Mo3Hf3C2N4 (#164) by SevenNet-0 (machine-learned potential) → shear modulus (VRH average) 86.30 GPa, aggregate Young's modulus Y (VRH) 232.0 GPa, C11 321.1 GPa, C12 159.2 GPa, C13 203.8 GPa, C33 555.1 GPa
Nb2Hg2O7 pyrochlore, (001) in-plane biaxial strain of -0.5% by HSE06+D3(BJ)-ATM → computed band gap E_g 2.09 eV [experiment: unstrained Nb2Hg2O7 (Fd-3m): band gap 1.8 eV]
In2TeSe (R3m) by PET-OMAD-S+D3(BJ) (machine-learned potential) → ΔE_f -0.30 eV per atom
PbCs2O3 (#63), (001) in-plane biaxial strain of +2% by GGA-PBEsol → m_e* 0.44 m_e
α-AuTi by r²SCAN (remark: doubtful) → mean Fermi velocity ⟨v_F⟩ 4.443 10⁵ m/s
PtNi3Si4 (#6), +1.2% axial strain in the [001] direction by r²SCAN → unit cell dimension a 5.224 angstrom, b 3.390 angstrom, unit-cell edge length c 5.774 angstrom, D_calc 7.852 g cm⁻³, average nearest-neighbor distance 2.304 angstrom, min. Si–1NN distance 2.241 angstrom
Cd2AsBr (#156) by PBE+D3(BJ) → volume per atom 31.0 Å³ per atom
InTe (#194) by r²SCAN+D3(BJ)-ATM → volume per atom 36.3 Å³ per atom [experiment: InTe (Fm-3m): volume 29.22 Å³/atom (diffraction)]
Bi3Sr5 (#193), +2.25% axial strain along [1-100] at fixed cross-section by GGA-PBEsol → electronic DOS in a window of about ±0.4 eV centered on the Fermi energy 0.338 states/eV per atom, strain-induced change in total energy 3.950 meV atom⁻¹, tension-positive uniaxial stress 1.518 GPa
Bi2Zn4Na (#166) by MACE-MPA-0 (machine-learned potential) → ΔE_f 0.05 eV per atom
Na4SSe (P4/mmm), -1% biaxial strain in the (001) plane by GGA-PBEsol (remark: doubtful) → reciprocal of the direction-averaged inverse hole effective mass 0.823 m_e
In2GeSiO7 (#8) by GGA-PBE (remark: doubtful) → reciprocal of the direction-averaged inverse hole effective mass 2.721 m_e
Si4GeSn3 (Cmm2) by r²SCAN → unit cell dimension a 8.237 angstrom, b 8.346 angstrom, unit-cell edge length c 5.931 angstrom, D_calc 4.407 g cm⁻³, average nearest-neighbor distance 2.488 angstrom, min. Ge–1NN distance 2.456 angstrom
In3PAs2 (#44) by GFN1-xTB (tight binding) → B_0 58 GPa
ZnMg5O6 (#65), 7.5 GPa by optB88-vdW → reciprocal of the direction-averaged inverse hole effective mass 0.828 m_e
In5P3As2 (#160) by GGA-PBEsol → unit cell dimension a 4.216 angstrom, unit-cell edge length c 51.65 angstrom, D_calc 5.117 g cm⁻³, average nearest-neighbor distance 2.568 angstrom